Simulation summary

At the SevenNet-0 (machine-learned potential) level, Ir<sub>7</sub>Ga (Fm-3m, No. 225) shows a volume of 14.6 Å3/atom. At the TM level, BaSrCo<sub>4</sub>P<sub>8</sub> (P4/mmm, No. 123) ((001) in-plane biaxial strain of +1%) shows a R(589 nm) of 45.77 %, a RI at 589 nm of 2.985, an extinction coefficient at 589 nm of 2.477, a RI at 193 nm of 2.118 and an extinction coefficient at 193 nm of 1.852. At the PET-OMat-S (machine-learned potential) level, CsRbPdSe<sub>2</sub> (C2/m, No. 12) (C2/m atomic arrangement with 43% mixed pairs) shows an E<sub>f</sub> of -0.90 eV per atom. As measured, LaGaO3 (R-3c) at ambient pressure has a = 5.543, c = 13.433 Å (diffraction). As measured, LaGaO3 (perovskite, Pnma) at ambient pressure has a density of 7.208 g/cm³ (from unit-cell volume). At the DFT-HSE06 level, rhombohedral LaGaO3 (R-3c) (at 1.5 GPa) shows a lattice parameter a of 5.518 angstrom, a c-axis lattice parameter of 13.29 angstrom, a volumetric mass density of 7.298 g/cm3, an average nearest-neighbor distance ⟨d<sub>NN</sub>⟩ of 2.058 angstrom, a d<sub>min</sub>(Ga–first shell) of 1.972 angstrom and a longest Ga–neighbour distance in the first coordination sphere of 1.972 angstrom.